First-principles data

According to PBEsol+U, BaMgAu$_2$V$_2$O$_8$ in P$\bar{3}$ has a mean electron mass of 0.82 m_e.

According to GGA-PBEsol, RbCdP (rubidium cadmium phosphide) in P$\bar{6}$m2 (remark: doubtful: two programs disagree under PBEsol) has a mean lattice thermal conductivity at 300 K of 1.969 W/(m K), a lattice thermal conductivity across the c axis at 300 K of 2.368 W/(m K), a lattice thermal conductivity along the c axis at 300 K of 1.172 W/(m K) and a mean lattice thermal conductivity at 300 K with a single isotope of each element of 1.989 W/(m K).

At the GGA-PBEsol level, In$_2$GaAlP$_4$ (indium gallium aluminum phosphide) in Pm shows an energy of formation of -0.32 eV/atom.

According to GGA-PBEsol, wurtzite aluminum arsenide (+1.2% uniaxial strain along [0001]) (remark: without LO-TO splitting) has a top optical phonon of 353 cm-1. Experiment gives unstrained AlAs (zinc blende, F-43m) a highest zone-centre phonon of 363 cm⁻¹ (Raman).

According to PET-OMat-S (machine-learned potential), In$_3$Al$_3$As$_4$Sb$_2$ in Cm has a bulk modulus of 50 GPa.

At the HSE03 level, NbTaSi in I4/mmm shows a volume of 16.6 Å³/atom.

At the HSE06 hybrid DFT level, MgIrRhAl in F-43m shows a lowest optical phonon at the zone centre (negative if imaginary) of 189.1 cm⁻¹.

According to r2SCAN meta-GGA, ScSnTe (scandium tin telluride) in P4/nmm (at 2 GPa) has a lattice constant a of 4.056 Å, a lattice constant c of 8.945 Å, a density of 6.572 g/cm³, a mean distance to the nearest neighbour of 2.956 Å, a shortest distance from Sc to its first shell of neighbours of 2.999 Å and a longest distance from Sc to its first shell of neighbours of 3.210 Å.

According to AM05, Sn$_3$Si$_6$C in Imm2 has a density of states within about 0.2 eV of the Fermi level of 0.131 states/eV per atom.

At the SevenNet-l3i5 (machine-learned potential) level, CaTl2Cl4 in C2/m shows a lowest optical phonon at the zone centre (negative if imaginary) of 20.13 cm⁻¹.

At the PBEsol+SOC level, TaMo2CrO6 in R3 (remark: doubtful) shows a density of states within about 0.2 eV of the Fermi level of 0.352 states/eV per atom, a largest spin moment on one atom of 2.146 μB and a largest orbital moment on one atom, in size of 0.041 μB.

At the MACE-MPA-0 (machine-learned potential) level, Ca4AuGa in P4/mmm shows a volume of 30.3 Å³/atom.